1. ordered W0.25Mo0.75 (space group P2/m), -1.5% (001) biaxial strain: PET-MAD-S 1.6 (machine-learned potential) energy relative to the unstrained cell 7.998 meV/atom, mean in-plane stress, positive in tension -5.435 GPa
2. MgBeSe2 (space group R-3m): PBEsol (remark: without LO-TO splitting) top optical phonon 423 cm-1
3. PdCo5 (space group P-6m2), -2.4% (11-20) biaxial strain: PBE strain normal to the (11-20) plane 2.408 %
4. SiSn (space group F-43m): revTPSS (remark: doubtful: it includes the strain energy of another functional's geometry) energy of formation 0.2 eV/atom
5. In2GaAlO6 (space group R3), uniaxial [0001] strain of +2.25%: PBE mean transverse strain -0.498 %
6. 15R-carborundum, +0.5% (0001) biaxial strain: GFN1-xTB (tight binding) hole mass (harmonic mean over directions) 0.879 m_e, energy relative to the unstrained cell 0.860 meV/atom, mean in-plane stress, positive in tension 2.417 GPa; vs measured: unstrained SiC (4H, P63mc): hole mass 1 m_e (300 K)
7. In5AlPSb5 (space group Cm), uniaxial [100] strain of +2%: PBE energy relative to the unstrained cell 1.844 meV/atom, uniaxial stress, positive in tension 0.896 GPa
8. ZrAg (space group R-3m): PBEsol density of states within about 0.2 eV of the Fermi level 1.049 states/eV per atom, mean Fermi velocity 3.762 10⁵ m/s, energy relative to the P4/nmm structure 216.7 meV/atom
9. cubic strontium titanium oxide (space group Pm-3m), +1.6% (001) biaxial strain: HSE06 calculated band gap 3.2 eV; vs measured: unstrained SrTiO3 (cubic perovskite, Pm-3m): band gap 3.25 eV
10. Li2H6SeSO10 (space group P1): MACE-MPA-0 (machine-learned potential) volume 11 Å³/atom
11. Sn6O (space group P-31m): GFN1-xTB (tight binding) (remark: doubtful: it relaxed to a cell whose proportions differ from the given one's by over 8%) shear modulus (Hill average) 26.60 GPa, Young's modulus (Hill average) 76.16 GPa, elastic constant C11 260.2 GPa, elastic constant C12 147.7 GPa, elastic constant C13 149.4 GPa, elastic constant C33 255.2 GPa
12. ordered In0.25Al0.75N (space group Cm): B3LYP calculated smallest direct gap 4.013 eV
13. Ba3HfNb2O9 (space group P4/mmm), at p = 3 GPa: PBEsol calculated band gap 0.0 eV
14. Pb2FeO3 (space group Immm): PBEsol volume 15 Å³/atom
15. Na2CoSnO4 (space group C2/m), +1% (001) biaxial strain: r2SCAN lattice constant a 10.92 Å, lattice constant b 3.144 Å, lattice constant c 5.431 Å, density 5.203 g/cm³, mean distance to the nearest neighbour 2.159 Å, shortest distance from Co to its first shell of neighbours 2.132 Å
16. HfNb3Si4 (space group Pmmm): PBE calculated band gap 0.0 eV
17. Pd2Ni2GeSi3 (space group Pm), +1% (001) biaxial strain: PBEsol volume 14 Å³/atom
18. paraelectric LN, -4.5% (0001) biaxial strain: SevenNet-0 (machine-learned potential) volume 11 Å³/atom; vs measured: unstrained LiNbO3 (R-3c): volume 10.29 Å³/atom (diffraction)
19. CdFeNi4O8 (space group F-43m): r2SCAN net moment 0.0 μB/atom
20. TiSn2SSe5 (space group P3m1), ε = +3% along [11-20], all other strain components zero: HSE03 calculated smallest direct gap 0.767 eV
21. Ca2TiSiO6 (space group P4/mmm), uniaxial [110] strain of +1%: PBEsol lattice constant a 3.763 Å, lattice constant c 7.318 Å, density 4.041 g/cm³, mean distance to the nearest neighbour 1.967 Å, shortest distance from O to its first shell of neighbours 1.713 Å, longest distance from O to its first shell of neighbours 1.881 Å
22. ZrSSe, two-dimensional structure: PW91 (remark: doubtful) electron affinity 5.3 eV
23. Sr2ZrTiO6 (space group I4/m), +0.75% (100) biaxial strain: PET-MAD-S 1.6 (machine-learned potential) volume 13 Å³/atom
24. rutile germanium oxide (space group P42/mnm), -1.5% (001) biaxial strain: PET-OMAD-S (machine-learned potential) energy relative to the unstrained cell 5.071 meV/atom, mean in-plane stress, positive in tension -5.951 GPa
25. PtPdIr2Si4 (space group Pm): PBE energy of formation -0.7 eV/atom
26. sodium chromium oxide (NaCrO2) (space group C2/m), +3% (001) biaxial strain: mBJ net moment 0.0 μB/atom
27. ScSbSeTe2 (space group P21/m): PBEsol calculated band gap 0.8 eV
28. GaVS2Se2 (space group Pm): LDA density of states within about 0.2 eV of the Fermi level 0.513 states/eV per atom
29. Rb2LiInCl6 (space group P4/mmm): PET-OMat-S (machine-learned potential) (remark: without LO-TO splitting) top optical phonon 313 cm-1
30. Nb2Zr2N3 (space group I4/mmm), uniaxial [110] strain of +1.2%: LDA density of states within about 0.2 eV of the Fermi level 0.478 states/eV per atom
31. VWN2 (space group R-3m), lattice fixed to that of ZrWN2: PBEsol net moment 0.4 μB/atom
32. Bi2As4SeTe8 (space group Cm): r2SCAN+D3(BJ) mean electron mass 0.09 m_e